Calculated properties

Crystal, Space group, experimental value, Functional, Volume [Å³ per atom]
LaNiPt₄, No. 191, -, r2SCAN-L, 18.1
CdHg2Se2Te, Cmc21, -, GGA-PBEsol, 30.5
Co₄Cu₃Fe, No. 47, -, SevenNet-0 (machine-learned potential), 11.4
Co₂MgNb, No. 123, -, GGA-PBEsol, 13.9
AgK₄Li₃Se₄, No. 121, -, vdW-DF, 26.5
CdSe, No. 5, CdSe (P63mc): volume 28.05 Å³/atom (diffraction), MACE-MPA-0 (machine-learned potential), 26.6
CuNiTi₄, No. 123, -, PET-OMat-S (machine-learned potential), 15.0
BaY2O4, Fd-3m, -, WC, 17.4
Hf₄S₈Te₂Zr, No. 12, -, rVV10, 25.2
AlNV₂, No. 194, -, GGA-PBEsol, 11.4
SSb₄Sc₅, No. 139, -, PET-OMAD-S (machine-learned potential), 23.0
C₄Ge₄SiSn₇, No. 8, -, r²SCAN, 20.8
GeSe, Imm2, GeSe (Pnma): volume 22.91 Å³/atom (diffraction), GGA-PBEsol, 24.2
α-quartz O₂Si, -, "volume 12.56 Å³/atom (298 K, diffraction)", HSE, 13.1
Cs2PtF6, P-3m1, -, r²SCAN, 18.6
MoNbSi₂V, No. 65, -, r²SCAN, 14.4
Mg₄SSe₂SnTe₂, No. 6, -, GGA-PBEsol, 23.1
ordered Zn₀.₅Hg₀.₅Se, No. 8, -, r²SCAN, 26.0
CaLaZn, No. 107, -, GGA-PBEsol, 29.0
Al₃CoTa₂, No. 194, -, r²SCAN, 14.5
Ta4Co5IrAl6, Fmm2, -, GGA-PBEsol, 13.7
Hf₂Sb, No. 139, -, PET-OMat-S (machine-learned potential), 21.9
GaMg₃, No. 221, -, GGA-PBEsol, 20.0
Mn₃Si, No. 59, Mn3Si (Fm-3m): volume 11.71 Å³/atom (diffraction), PET-OMat-S (machine-learned potential), 11.3